At the r2SCAN+rVV10 level, GeNbSe (space group C2/m) shows an atomic volume of 18.4 Å^3/atom.
At the r2SCAN+rVV10 level, InAl$_2$SbAs$_2$ (space group Cmc2$_1$) shows a B$_0$ of 65 GPa.
According to r²SCAN, Fe$_5$Co$_3$ (space group Im$\bar{3}$m) has an atomic volume of 11.4 Å^3/atom.
According to r2SCAN+rVV10, Ag11Cd6HfSn5MoTe12Se12 (space group P1) (remark: the magnetic order is undecided) has a net spin moment of 0.02 μ_B/atom.
According to r2SCAN+rVV10, RbGaSe$_3$ (space group Cc) has a shear modulus of elasticity of 7 GPa and an E of 20 GPa.
According to r²SCAN, Pd$_9$Zn$_9$Si$_2$ (space group P4/mmm) has an E$_f$ of -0.47 eV per atom.
At the r²SCAN level, a neutral vacant Zn site in Zn$_2$OSe (space group I$\bar{4}$2d) shows a change in net spin moment caused by a single vacancy of 0.00 Bohr magnetons.
According to r2SCAN+rVV10, CuHg2GaTe4 (space group I-42m) has an E$_f$ of -0.23 eV per atom.
At the HSE06 level, Ge$_4$Se$_3$S (space group R$\bar{3}$m) shows a calculated bandgap energy of 0.34 eV. Experimentally, GeS0.25Se0.75 (alloy, Pnma) has a band gap of 1.27 eV (nanostructure, diffuse reflectance).
According to r²SCAN, Li$_2$Ag$_8$Be$_5$Ge$_4$SiS$_{20}$ (space group I$\bar{4}$) has a clamped-ion permittivity ε$_∞$ computed with the r2SCAN functional of 5.91.
According to r²SCAN, WMo$_2$GaB$_3$ (space group Cmcm) has an atomic volume of 10.8 Å^3/atom.
At the r²SCAN level, YNiSi (space group Pnma) shows a mean energy for a set of vacant lattice sites of 1.90 eV.
At the r²SCAN level, TaMnSi (space group Pnma) shows a highest magnetic moment on any atom of 2.24 Bohr magnetons, a magnetisation μ$_{0M}$ of 0.58 T, a Fermi-level spin polarization magnitude of 31 % and an energy of the lowest non-ferromagnetic order relative to the ferromagnetic state of 41 meV per magnetic atom.
At the r²SCAN level, Cr23C6-type Ni$_{23}$B$_6$ shows a highest magnetic moment on any atom of 1.03 Bohr magnetons, a magnetisation μ$_{0M}$ of 0.00 T, a Fermi-level spin polarization magnitude of 0.00 % and an energy of the lowest non-ferromagnetic order relative to the ferromagnetic state of -18 meV per magnetic atom.
At the r2SCAN+rVV10 level, CsNbO$_3$ (space group Fd$\bar{3}$m) shows a net spin moment of 0.00 μ_B/atom.
At the r²SCAN level, Mn$_2$FeGaAl$_2$ (space group Amm2) shows a calculated bandgap energy of 0.00 eV.
According to r²SCAN, a (0001)-oriented surface of Ag$_3$Zn$_4$ (space group P6$_3$/m) has a work function φ of 4.61 eV.
At the HSE06 level, NdOCl (space group P4/nmm) (remark: 4f levels left out) shows a calculated bandgap energy of 6.15 eV. Experimentally, NdOCl (P4/nmm) has a band gap of 4.57 eV (nanostructure).
According to r2SCAN+rVV10, Ta$_{14}$W$_{13}$MoO$_{76}$Te (space group R3) has an E$_f$ of -2.61 eV per atom.
At the r2SCAN+rVV10 level, cubic Cs2LiSbCl6 (space group Fm-3m, No. 225) shows a net spin moment of 0.00 μ_B/atom.
According to HSE06, Ca$_4$LaO$_4$N (space group I4/m) has a calculated minimum direct energy gap of 1.88 eV, a calculated band gap in the presence of spin-orbit coupling of 1.87 eV, a D$_{calc}$ of 4.19 g/cm³ and a formation energy with respect to competing phases of 52 meV/atom.
At the r²SCAN level, the (12-2) surface of Mg15AlSi15BAs24P8 (space group P1) shows a surface energy per unit area of 0.75 J/m².
According to r²SCAN, Hf$_2$MnCo$_5$B$_2$ (space group P4/mbm) has a B$_0$ of 215 GPa.
At the r²SCAN level, a (110)-oriented surface of LaWN$_3$ (space group Pna2$_1$) shows a surface energy per unit area of 1.48 J/m².